Calculated properties

LDA gives cristobalite-type BPO4 [#82] (+0.5% biaxial strain in the (001) plane) an electron band mass of 0.66 m_0.
r2SCAN+SOC gives trigonal B2 Ga1 N2 P1 [#156] an electron band mass of 0.41 m_0.
PBEsol gives matlockite-type BaFCl [#129] an electron band mass of 0.55 m_0.
When In1 P1 (zincblende, F-43m) at ambient pressure is measured, the electron mass is 0.08 m_e (298 K). PBEsol gives In1 P1 (at 2 GPa) an electron band mass of 0.06 m_0.
LDA (VWN) gives trigonal Al2 In1 N3 [#156] an electron band mass of 0.21 m_0.
LDA predicts that rhombohedral As1 Ca2 Cl1 [#166] has an electron band mass of 0.41 m_0.
Measurements on CdSe (F-43m) find an electron mass of 0.119 m_e (film, doped, 10.5 nm, 4.2 K, cyclotron resonance). rSCAN gives zinc-blende CdSe [F-43m] (-2.4% uniaxial strain along [001], other dimensions held) an electron band mass of 0.09 m_0.
PBE predicts that BN [F-43m] (-1% biaxial strain in the (111) plane) has an electron band mass of 0.38 m_0.